Simulation summary

[HSE06] tetragonal BaLi2GeS4 (space group I-42m): heat of formation = -1.39 eV atom⁻¹
[LDA] trigonal PbV2O6 (space group P-31m) (remark: doubtful: it includes the strain energy of another functional's geometry): heat of formation = -2.38 eV atom⁻¹; vs observed: PbV2O6 (Pnma): formation enthalpy = -1842 kJ/mol, or -2.121 eV/atom (room-temperature solution calorimetry)
[LDA] orthorhombic ZrRuSi (space group Imm2) (remark: doubtful: it includes the strain energy of another functional's geometry): heat of formation = -0.69 eV atom⁻¹
[r2SCAN] Sr3ZnSb2O9 (space group P-3m1): heat of formation = -2.38 eV atom⁻¹
[PBEsol] hexagonal Ag6InSn (space group P-6m2): heat of formation = -0.06 eV atom⁻¹
[LDA] monoclinic Ba5YC6 (space group C2/m) (remark: doubtful: it includes the strain energy of another functional's geometry): heat of formation = 1.11 eV atom⁻¹
[LDA] rhombohedral CrAs2Se6 (space group R3) (remark: doubtful: it includes the strain energy of another functional's geometry): heat of formation = 0.04 eV atom⁻¹
[MS1] WZr2S2Se4 (space group P3m1) (remark: doubtful: it includes the strain energy of another functional's geometry): heat of formation = -0.93 eV atom⁻¹
[r2SCAN] trigonal RuCuCo (space group P3m1) (remark: doubtful: it includes the strain energy of another functional's geometry): heat of formation = 0.19 eV atom⁻¹
[PET-MAD-S 1.6 (machine-learned potential)] Hf6AlGa2N3 (space group C2/m): heat of formation = -1.18 eV atom⁻¹
[PET-OMat-S (machine-learned potential)] tetragonal Cs2ZrClBr5 (space group I4mm): heat of formation = -1.90 eV atom⁻¹
[r2SCAN] cubic MgVRh2 (space group Fm-3m): heat of formation = -0.47 eV atom⁻¹